In the lab, In2LaRh (Cmcm) shows a volume of 22.85 Å³/atom (diffraction). Calculations on In2LaRh in Cmcm, no. 63 with SevenNet-l3i5 (machine-learned potential) yield a volume of 23.7 Å³/atom. With GGA-PBEsol, we obtain for BiLi2ScTe4 in P2/m, no. 10 a volume of 26.9 Å³/atom. Calculations on BiS4Ta in I41/a, no. 88 with GGA-PBEsol yield a volume of 23.2 Å³/atom. Calculations on AsB2P in P-4m2, no. 115 with DFT-LDA yield a volume of 12.3 Å³/atom.